ordered AgInSe₀.₅S₁.₅ (C2, #5); DFT-r2SCAN; volumetric mass density: 5.069 g/cm3; mean nearest-neighbour distance: 2.513 angstrom; cell length a: 12.90 angstrom; b: 5.916 angstrom; unit-cell parameter c: 5.997 angstrom; angle β between the conventional lattice vectors a and c: 117.3 °
Pb1 Ru4 Si3 (R3, #146); DFT-PBEsol; volumetric mass density: 10.04 g/cm3; mean nearest-neighbour distance: 2.442 angstrom; cell length a: 6.753 angstrom; unit-cell parameter c: 8.745 angstrom; average nearest-neighbor distance at the 13-coordinate Pb site: 2.846 angstrom
Chevrel-phase NaMo₆Se₈, at 2 GPa; BLYP; average DOS within approximately ±0.4 eV of the Fermi level: 0.551 states/eV per atom
Cs2Pb2Cl3Br3 (P-4m2), +1% biaxial strain in the (001) plane; DFT-PBE; cell length a: 5.937 angstrom; unit-cell parameter c: 11.70 angstrom; volumetric mass density: 4.134 g/cm3; mean nearest-neighbour distance: 3.166 angstrom; shortest Cl–neighbor distance in the first coordination shell: 2.834 angstrom; longest center-to-vertex distance in the Cl coordination polyhedron: 2.969 angstrom
ZrPtS4 (P3m1); PBE+D3(BJ) (remark: doubtful); static dielectric constant: 27.6
Al1 Ga2 In3 N6 (P3m1, #156); DFT (LDA) (remark: doubtful: it includes the strain energy of another functional's geometry); heat of formation: -0.58 eV/atom
ordered InGa₀.₅Al₀.₅O₃ (P6̄m2, #187); DFT-PBEsol; heat of formation: -2.10 eV/atom
Ge1 Hf1 Si3 W3 (Pm, #6); DFT-r2SCAN; average DOS within approximately ±0.2 eV of the Fermi level: 0.398 states/eV per atom
In2 Mn1 Sr1 (P4/nmm, #129); DFT-PBE; volume: 29.8 Å³ per atom
Gd₂O₂Se (gadolinium oxyselenide) (P3̄m1, #164), -2.4% uniaxial strain along [0001]; DFT-PBE; cell length a: 3.933 angstrom; unit-cell parameter c: 6.748 angstrom; volumetric mass density: 7.814 g/cm3; mean nearest-neighbour distance: 2.425 angstrom; shortest O–neighbor distance in the first coordination shell: 2.283 angstrom; longest center-to-vertex distance in the O coordination polyhedron: 2.341 angstrom; vs experimental value: unstrained Gd2O2Se (P-3m1): a = 3.873, c = 6.854 Å (diffraction)
ordered BaZr₀.₅Ti₀.₅O₃ (P4/mmm, #123), +3% uniaxial strain along [110]; DFT-r2SCAN; mean strain normal to the load axis: -0.665 %
VTe₂ (vanadium ditelluride), free-standing 2D crystal; DFT-PBEsol; cell length a: 3.501 angstrom; mean nearest-neighbour distance: 2.667 angstrom; height difference Δz between the highest and lowest atoms: 3.481 angstrom; shortest Te–neighbor distance in the first coordination shell: 2.667 angstrom; longest center-to-vertex distance in the Te coordination polyhedron: 2.667 angstrom
ordered Sn₀.₅Ge₀.₅Se (P4/mmm, #123); MACE-MPA-0 (machine-learned potential); volume: 25.2 Å³ per atom
Nb1 S2 Se6 W3 (Pm, #6); rev-vdW-DF2; average DOS within approximately ±0.4 eV of the Fermi level: 0.263 states/eV per atom
ζ-dimanganese nitride; DFT (LDA); net spin moment: 1.13 μB per atom
KVSe2 (R3m); SevenNet-0 (machine-learned potential); heat of formation: -0.89 eV/atom
C2 Co6 Ge1 Zn1 (P4/mmm, #123), +1.6% biaxial strain in the (001) plane; DFT (LDA); cell length a: 3.707 angstrom; unit-cell parameter c: 7.248 angstrom; volumetric mass density: 8.597 g/cm3; mean nearest-neighbour distance: 1.978 angstrom; shortest C–neighbor distance in the first coordination shell: 1.787 angstrom; longest center-to-vertex distance in the C coordination polyhedron: 1.857 angstrom
Cr3 Ga1 (Pm3̄n, #223); DFT-PBEsol; volumetric mass density: 8.037 g/cm3; mean nearest-neighbour distance: 2.334 angstrom; cell length a: 4.535 angstrom; average nearest-neighbor distance at the 12-coordinate Ga site: 2.535 angstrom; vs experimental value: a = 4.652 Å (diffraction)
fluorite-type Al₂Cu (Fm3̄m, #225), at 5 GPa; EAM (force field); volume: 16.2 Å³ per atom; vs experimental value: Al2Cu (I4/mcm) at ambient pressure: volume 14.96 Å³/atom (diffraction)
HfN (P63/mmc), +0.5% biaxial strain in the (0001) plane; DFT-PBEsol (remark: doubtful); Fermi velocity averaged over the Fermi surface: 4.848 10⁵ m/s
CsCl-type TiRu; DFT-PBEsol; average DOS within approximately ±0.2 eV of the Fermi level: 0.269 states/eV per atom; Fermi velocity averaged over the Fermi surface: 6.599 10⁵ m/s; Hill shear modulus: 117.0 GPa; VRH Young's modulus: 301.0 GPa; single-crystal elastic constant C11: 448.7 GPa; single-crystal elastic constant C12: 128.1 GPa
Ba2 O6 Pb1 Sn1 (P4/mmm, #123), at 10 GPa; MACE-MPA-0 (machine-learned potential); volume: 14.5 Å³ per atom
InSi2TaO8 (I-4m2); DFT-PBE; volumetric mass density: 6.086 g/cm3; mean nearest-neighbour distance: 1.722 angstrom; cell length a: 6.596 angstrom; unit-cell parameter c: 6.020 angstrom; average nearest-neighbor distance at the 8-coordinate In site: 2.258 angstrom
Co1 Cu1 Ti2 (P4/mmm, #123); DFT-PBEsol; average DOS within approximately ±0.2 eV of the Fermi level: 1.277 states/eV per atom; Fermi velocity averaged over the Fermi surface: 2.403 10⁵ m/s; spin polarization near E_F: -0.29 %